PET-OMAD-S (machine-learned potential) gives wurtzite BN ((0001)-plane biaxial strain: -0.75%) (remark: without LO-TO splitting) a highest zone-center phonon frequency of 1144 cm-1. Experiment gives unstrained BN (hexagonal, AA' stacking, P63/mmc) a highest zone-centre phonon of 1366 cm⁻¹ (Raman spectroscopy). MACE-MPA-0 (machine-learned potential) gives trigonal TiLuSeO6 (P312) (remark: without LO-TO splitting) a highest zone-center phonon frequency of 645 cm-1. DFT-PBEsol gives hexagonal ordered Si0.5Sn0.5 (P6_3mc) (remark: without LO-TO splitting) a highest zone-center phonon frequency of 345 cm-1. DFT (LDA) gives beta-GaS ((0001)-plane biaxial strain: -0.75%) (remark: without LO-TO splitting) a highest zone-center phonon frequency of 374 cm-1. In the lab, unstrained GaS (hexagonal layered, P63/mmc) shows a highest zone-centre phonon of 360 cm⁻¹ (300 K, Raman spectroscopy). DFT-PBE gives θ-TaN ((0001)-plane biaxial strain: +0.5%) (remark: without LO-TO splitting) a highest zone-center phonon frequency of 525 cm-1. PET-OMAD-S (machine-learned potential) predicts that B2 AlRh (remark: without LO-TO splitting) has a highest zone-center phonon frequency of 281 cm-1. DFT-PBEsol predicts that a sheet of PbS (remark: without LO-TO splitting) has a highest zone-center phonon frequency of 268 cm-1. DFT-r2SCAN predicts that stishovite (SiO2) (P4_2/mnm) (+2.4% strain along the [110] axis, no transverse cell relaxation) (remark: without LO-TO splitting) has a highest zone-center phonon frequency of 933 cm-1. Experiment gives unstrained SiO2 (rutile (stishovite), P42/mnm) a highest zone-centre phonon of 967 cm⁻¹ (Raman scattering). PBE+D3(BJ) predicts that rhombohedral SnPbP2 (R3m) (remark: without LO-TO splitting) has a highest zone-center phonon frequency of 368 cm-1. PBE+D3(BJ) predicts that hexagonal ordered In0.5Ga0.5Te (P-6m2) (remark: without LO-TO splitting) has a highest zone-center phonon frequency of 271 cm-1. PET-OMat-S (machine-learned potential) gives a sheet of AlBP2 (remark: without LO-TO splitting) a highest zone-center phonon frequency of 841 cm-1. r2SCAN+rVV10 predicts that 1T-TaS2 (remark: without LO-TO splitting) has a highest zone-center phonon frequency of 380 cm-1. As measured, TaS2 (2H, P63/mmc) has a highest zone-centre phonon of 404 cm⁻¹ (single crystal, 300 K, Raman spectroscopy). DFT (LDA) gives MoP (P-6m2) (-0.8% uniaxial strain along [0001]) (remark: without LO-TO splitting) a highest zone-center phonon frequency of 419 cm-1. As measured, unstrained MoP (P-6m2) has a highest zone-centre phonon of 409 cm⁻¹ (single crystal, Raman at room temperature). DFT-PBEsol predicts that tetragonal Sn3HfO8 (I-42m) (remark: without LO-TO splitting) has a highest zone-center phonon frequency of 714 cm-1. DFT (LDA) predicts that CuPt-ordered InAs0.5Sb0.5 (remark: without LO-TO splitting) has a highest zone-center phonon frequency of 211 cm-1. DFT (LDA) predicts that trigonal AlCuTe2 (P3m1) (under biaxial strain of +1% in the (0001) plane, other dimensions fixed) (remark: without LO-TO splitting) has a highest zone-center phonon frequency of 341 cm-1. PET-OMat-S (machine-learned potential) predicts that MoCr2Pb6 (C222) (remark: not the ground state; without LO-TO splitting) has a highest zone-center phonon frequency of 126 cm-1. DFT-PBE predicts that a sheet of Ga2SeS (remark: without LO-TO splitting) has a highest zone-center phonon frequency of 333 cm-1. DFT-PBE predicts that CsCl-type MgAu (remark: without LO-TO splitting) has a highest zone-center phonon frequency of 189 cm-1. vdW-DF-cx gives rhombohedral graphite (C) (R-3m) (+1.5% biaxial strain in the (0001) plane) (remark: without LO-TO splitting) a highest zone-center phonon frequency of 1499 cm-1. As measured, unstrained C (diamond, Fd-3m) has a highest zone-centre phonon of 1332 cm⁻¹ (single crystal, T2g, Raman). MACE-MPA-0 (machine-learned potential) predicts that monoclinic ordered Si0.5Ge2.5P4 (Pm) (remark: without LO-TO splitting) has a highest zone-center phonon frequency of 451 cm-1. DFT-r2SCAN predicts that Sb2AlAs3 (P3m1) (remark: doubtful: it relaxed to a cell whose proportions differ from the given one's by over 8%; without LO-TO splitting) has a highest zone-center phonon frequency of 411 cm-1. DFT-r2SCAN predicts that rhombohedral ordered AlAs0.5Sb0.5 (R3m) (remark: without LO-TO splitting) has a highest zone-center phonon frequency of 363 cm-1. PET-OMat-S (machine-learned potential) predicts that half-Heusler NiHfSi ([001] axis strained uniaxially by +0.75%) (remark: without LO-TO splitting) has a highest zone-center phonon frequency of 307 cm-1. DFT-PBEsol predicts that vacancy-ordered double perovskite PtCs2Cl6 (Fm-3m) ([111] axis strained uniaxially by -0.5%) (remark: without LO-TO splitting) has a highest zone-center phonon frequency of 333 cm-1. Experiment gives unstrained PtCs2Cl6 (Fm-3m) a highest zone-centre phonon of 335 cm⁻¹ (powder, Raman). MACE-MPA-0 (machine-learned potential) predicts that orthorhombic Zr2HfSe6 (Immm) (remark: doubtful: it relaxed to a cell whose proportions differ from the given one's by over 8%; without LO-TO splitting) has a highest zone-center phonon frequency of 192 cm-1. PET-OMAD-S (machine-learned potential) predicts that hexagonal Na6PBi (P-6m2) (remark: without LO-TO splitting) has a highest zone-center phonon frequency of 214 cm-1. PET-OMat-S (machine-learned potential) gives In2GaPSb2 (Imm2) (+3.6% shear strain between [100] and [001]) (remark: without LO-TO splitting) a highest zone-center phonon frequency of 287 cm-1. DFT-PBEsol predicts that hexagonal Ti2NBr (P-6m2) (under biaxial strain of +2% in the (0001) plane, other dimensions fixed) (remark: without LO-TO splitting) has a highest zone-center phonon frequency of 409 cm-1. PET-OMAD-S (machine-learned potential) gives Pb6S3SeTe2 (C2/m) (remark: without LO-TO splitting) a highest zone-center phonon frequency of 180 cm-1. PBE+D3(BJ) gives hexagonal MoTaS2Se2 (P-6m2) ((0001)-plane biaxial strain: -1.2%) (remark: without LO-TO splitting) a highest zone-center phonon frequency of 393 cm-1. PET-OMat-S (machine-learned potential) gives monoclinic ordered PtGe0.25Si0.75 (Pm) (remark: without LO-TO splitting) a highest zone-center phonon frequency of 391 cm-1.